When tetragonal ordered Hf0.25Zr0.75O2 (P-4m2) (uniaxially strained by -3% along [110]) is calculated with GW (G0W0 from PBE), the computed band gap is 5.63 eV.

We ran RPBE on tetragonal RbYCr2O6 (P4/mmm) (uniaxially strained by -2.4% along [100]) and found that its magnetic moment is 0.40 μB/atom.

We ran PBE on Na2Ti2Sb2O (I4/mmm) and found that its volume is 20.7 Å³/atom. Measurements on it find a volume of 20.40 Å³/atom (diffraction).

When trigonal ordered Si0.5Ge0.5 (P3m1) (uniaxially strained by +2.4% along [11-20]) is calculated with GFN1-xTB (tight binding), the lowest optical phonon at the zone centre (negative if imaginary) is 47.79 cm⁻¹.